PET-MAD-S 1.6 (machine-learned potential) run on Hf1 N3 Ti2 [P-3m1] finished: V/N = 10.3 Å^3/atom
r2SCAN run on clausthalite (PbSe) finished: V/N = 29.5 Å^3/atom; vs expt.: volume 28.45 Å³/atom (120 K, diffraction)
PBE+U run on NaYMnO4 [Pbcm] finished: V/N = 12.2 Å^3/atom
PET-MAD-S 1.6 (machine-learned potential) run on N1 Nb1 Si1 V1 [R3m], pressurized to 1.5 GPa (remark: doubtful: it relaxed to a cell whose proportions differ from the given one's by over 8%) finished: V/N = 12.1 Å^3/atom